DFT results

In the lab, CuO3Si (R-3) shows a volume of 15.50 Å³/atom (diffraction). Within DFT (r2SCAN), CuO₃Si [Pnma] is found to have a volume per atom of 10 Å^3/atom.
ScBe4Al [F-43m] was studied in DFT (r2SCAN), where its shear modulus G equals 42.7 GPa and its Young's modulus E equals 113 GPa.
Within r2SCAN+U+rVV10, NiO₆SnZr [P4₂nm] is found to have a theoretical density of 6.06 g/cc and an E_hull (compound itself excluded from the hull) of 203 meV per atom.
GaSn₅Sr [P3m1] was studied in DFT (r2SCAN), where its heat of formation equals -0.3 eV/atom.
Ga₂O₆SiZn [P2₁/c] was studied in DFT (r2SCAN), where its theoretical density equals 5.29 g/cc, its E_hull (compound itself excluded from the hull) equals 67 meV per atom and its cohesive energy E_c equals 5.13 eV/atom.
FeGaGe₃Ni₃ [Pm] was studied in DFT (PBEsol), where its heat of formation equals -0.3 eV/atom.
Within DFT (r2SCAN), Au₂Cs₄Pt [I4̄2d] is found to have a heat of formation of -0.2 eV/atom.
Lu8Cu4Mn3FeO20 [Pm] was studied in r2SCAN+U, where its heat of formation equals -2.8 eV/atom.
MoCrGa8 [Pm-3m] was studied in DFT (r2SCAN), where its shear modulus G equals 70 GPa and its Young's modulus E equals 167 GPa.
Au₃SbSe₄ [C2/c] was studied in r2SCAN+rVV10, where its computed lowest direct bandgap equals 0.42 eV.
Within r2SCAN+U, Cu₃FeO₉Rh₄ [P1] is found to have a volume per atom of 12 Å^3/atom.
Within DFT (r2SCAN), Au₂PdV₃ [C2/m] is found to have a volume per atom of 15 Å^3/atom.
Ca2CoFe2N3 [Cmm2] was studied in DFT (r2SCAN), where its magnetic moment per atom equals 0.0 μ_B/atom.
Within PBEsol+DMFT at 600 K with a fixed double counting, paramagnetic, Co4NiB [Cmcm] (double counting: fixed, bands: pbesol, kelvin: 600) is found to have a DMFT gap in the paramagnetic phase of 0.0 eV, a DMFT mass enhancement 1/Z of 3.63, a Sommerfeld coefficient γ per formula unit from DMFT of 192.6 mJ/(mol K²), a largest dynamically screened local magnetic moment along a single axis in the paramagnetic phase (DMFT) of 1.24 μB and a largest instantaneous local magnetic moment along one axis from DMFT of 1.75 μB.
Ca₂FeLaNb₂NiO₁₂Sr [Cc] was studied in hybrid DFT (HSE06), where its mean AM spin splitting at the HSE06 level equals 0.062 eV.
CO₅Zn₃ [C2] (spin-paired calculation) was studied in r2SCAN+rVV10, where its heat of formation equals -1.5 eV/atom.
Within DFT (r2SCAN), Ca₂O₄Si [P4/mmm] is found to have a r2SCAN high-frequency relative permittivity of 3.52.
ZnInGeN3 [Cc] was studied in DFT (r2SCAN), where its theoretical density equals 6.46 g/cc, its E_hull (compound itself excluded from the hull) equals 46 meV per atom and its cohesive energy E_c equals 3.90 eV/atom.
Within r2SCAN+U, NiWSiO6 [Cc] is found to have a heat of formation of -2.2 eV/atom.
Within r2SCAN+rVV10, HfNaO₆RbTe [F4̄3m] is found to have an incompressibility of 179 GPa.
Within DFT (r2SCAN), Ca3Si2As2S10 [P212121] (no spin) is found to have a theoretical density of 2.51 g/cc and a cohesive energy E_c of 4.16 eV/atom.
Within spin-polarised G₀W₀@HSE06 (with r2SCAN+U's spin-orbit coupling added), HgNiO₆Ti₂ [R3̄] (start: HSE06) is found to have a fundamental gap from one-shot GW on top of HSE06 including spin–orbit effects of 3.92 eV, an exchange splitting of the conduction band minimum from G0W0 on top of HSE06 including spin-orbit coupling of 0.00 eV and a HSE06+G0W0+SOC energy of the lowest empty d level relative to the conduction band minimum of 0.26 eV.
Within DFT (r2SCAN), Cm₂CoB₃ [P6/mmm] is found to have a theoretical density of 11.78 g/cc, an E_hull (compound itself excluded from the hull) of 241 meV per atom, a cohesive energy E_c of 5.36 eV/atom and a total density of states (TDOS) at E_F of 0.68 per eV per atom.
O₅Sr₃Zr [Immm] was studied in DFT (r2SCAN), where its magnetic moment per atom equals 0.0 μ_B/atom.
Within DFT (r2SCAN), the (100) face of CoPd₂Si [Pnma] is found to have a surface energy of 1.6 J/m².
Within r2SCAN+U, MnO₃Tc [R3̄] is found to have a heat of formation of -1.9 eV/atom.
Cr₂N₆Nb₃Sc [P6₃/mcm] was studied in DFT (r2SCAN), where its computed band-gap energy equals 0.0 eV.
Within an optimally tuned hybrid with spin-orbit coupling, InNaSe₂ [R3̄m] is found to have a computed band-gap energy of 2.1 eV.
O₁₀Y₆ [P3̄m1] was studied in DFT (r2SCAN), where its magnetic moment per atom equals 0.0 μ_B/atom.
In experiments on CdTe (F-43m), the ionisation energy is 5.72 eV. The (001) surface of CdTe [Pbca] was studied in r2SCAN+rVV10, where its ionisation energy equals 5.8 eV.
Hg₃Pt [Cmmm] was studied in DFT (r2SCAN), where its magnetic moment per atom equals 0.0 μ_B/atom.
Within HSE06+D3, ordered Tl₂Se₀.₈S₀.₂ [P4/n] is found to have a computed band-gap energy of 0.4 eV.